Computed values

the yttrium zirconium aluminum silicide Y5ZrAl3Si6 (space group Imm2) was studied in r2SCAN, where its mean energy of a set of vacancies equals 2.15 eV. When LaRu3B2 (P6/mmm) is measured, the volume is 13.63 Å³/atom (diffraction). Within r2SCAN, the lanthanum ruthenium boride LaRu3B2 (space group P6/mmm) is found to have a volume of 13.6 Å³ per atom.